trigonal In8TeSSe6 [P3m1], neutral antisite sulfur on the selenium sublattice (S_Se) (site 4 of 6), 48-atom supercell by r2SCAN+D3(BJ) => mean radial shift ⟨Δr⟩ of the defect's first neighbours (negative if inward) -0.058 Å, max. displacement of host atoms 0.060 Å
(0001)-oriented hexagonal MoRu3 surface [P63/mmc], slab thickness = 8.6 Å by DFT (r2SCAN) => specific surface energy 2.56 J m⁻²
tetragonal InGaAl2N4 [I-4], neutral indium monovacancy (V_In), 32-atom supercell by DFT-PBE => mean radial shift ⟨Δr⟩ of the defect's first neighbours (negative if inward) 0.275 Å, max. displacement of host atoms 0.282 Å
LiAg [P63/mmc] by PET-MAD-S 1.6 (machine-learned potential) => E_f -0.13 eV atom⁻¹
buetschliite (K2CaC2O6), neutral potassium monovacancy (V_K), vs. pure elements, 33 atoms/cell by DFT (r2SCAN) => formation energy E_f 4.48 eV
orthorhombic InGaN2 [Pmn21] by DFT (r2SCAN) => calculated band gap 0.83 eV [lab value: In0.5Ga0.5N (alloy, wurtzite, P63mc): band gap = 1.75 eV (film, 295 K, optical absorption)]
tetragonal Hf2Ni2Sn [P4/mbm] by DFT (r2SCAN) => average DOS within approximately ±0.4 eV of the Fermi level 0.426 states/eV per atom
(100)-oriented tetragonal RhCuAl4 surface [I422], slab thickness = 6.0 Å by DFT-PBEsol => specific surface energy 1.77 J m⁻²
(010)-oriented monoclinic GeCSi6 surface [Cm], slab thickness = 5.6 Å by DFT-PBE => average DOS within approximately ±0.2 eV of the Fermi level 0.253 states/eV per atom
In2BSb3 [Imm2], (100) surface, 8.4 Å film by DFT-PBEsol => nearest-neighbor distance averaged over all atoms 2.446 Å, extent of the slab's atomic coordinates along the surface normal 7.027 Å, closest atom–atom distance 2.235 Å
Y2ScInN4 [R3m] by PET-MAD-S 1.6+D3(BJ) (machine-learned potential) => E_f -1.59 eV atom⁻¹
rhombohedral SnBiSbTe4 [R3m], ultrathin sheet, 2-layer slab by hybrid DFT (HSE06) => calculated band gap 0.69 eV
6H-Ba4Ta2O9 [P63/m], strontium replacing barium (Sr_Ba) (site 3 of 3), 1 of 8 replaced by PBE0@PBE => calculated widest DOS gap near the Fermi level EF 6.648 eV, calculated HOMO-LUMO energy gap ΔEHL 6.648 eV
monoclinic LaYTa2O8 [P2] by DFT-PBE => harmonic mean of the directional hole effective masses 2.086 mₑ
(010)-oriented orthorhombic ScAlN2 surface [Pmmn], slab thickness = 8.7 Å by hybrid DFT (HSE06) => VBM depth below vacuum 4.60 eV
1T-HfSe2 [P-3m1], neutral hydrogen in an interstitial position (H_i), 27-atom supercell by PBE+D3(BJ) => max. displacement of host atoms 0.184 Å
orthorhombic Mn2Fe3 [Immm] by PET-OMat-S (machine-learned potential) => E_f 0.03 eV atom⁻¹
orthorhombic LaAlO3 [Imma], bismuth replacing lanthanum (Bi_La), 1 of 8 replaced by DFT-PBEsol => substitution energy 6.32 eV
WP, (11-20) slab, thickness of about 10 Å, with substitution of the outermost P by Sb by WC => work function Φ 4.50 eV
(001)-oriented gamma-SnF2 surface, slab thickness = 10.3 Å by DFT-PBE (remark: doubtful: it includes the strain energy of another functional's geometry) => specific surface energy 0.16 J m⁻²
CaMg2, (10-10) slab, thickness ≈ 11 Å by DFT-PBE => work function Φ 3.12 eV
trigonal BeCl2 [P-3m1], ultrathin sheet, 1L by PBE+D3(BJ) => nearest-neighbor distance averaged over all atoms 2.252 Å, separation of the outermost nuclei along the surface normal 2.515 Å, lattice parameter along the a axis 3.235 Å
alpha-Mg3Sb2, lithium replacing magnesium (Li_Mg) (7-fold site), 1 of 27 replaced by DFT (r2SCAN) => lattice parameter along the a axis 4.566 Å, c-axis length 7.214 Å, average distance from the impurity site to the 7 nearest atoms 2.998 Å, change in average atomic volume -0.477 %
tetragonal Ba2CaNBi [P4/mmm] by PET-OMAD-S (machine-learned potential) => bulk modulus K 39 GPa